Compound & Symmetry & System & Functional & Remark & Result & observed \\
\hline
Hf2Zr3S10 & - & sheet, -2.4% biaxial strain in its plane & HSE06@PBE & - & calculated lowest direct bandgap 1.926 eV & - \\
NaO$_6$ScSe$_2$ & Pnma & +6.75% shear deformation between [010] and [100] & HSE06 hybrid DFT & - & calculated lowest direct bandgap 5.289 eV & unstrained NaO6ScSe2 (Pnma): optical gap = 5.5 eV (298 K, UV-vis diffuse reflectance) \\
cadmoselite (CdSe) & - & - & DFT (PBEsol) & without LO-TO splitting & highest Γ-point phonon frequency 185 cm^-1 & - \\
Co2PtNi & Cmmm & - & EAM (force field) & - & Voigt–Reuss–Hill shear modulus 60.51 GPa; aggregate Young's modulus Y (VRH) 164.6 GPa; VRH Poisson's ratio 0.360; polycrystalline longitudinal sound velocity 4.586 km/s; transverse acoustic velocity v$_T$ in polycrystalline form 2.147 km/s; Debye characteristic temperature from elastic data 316.5 K & - \\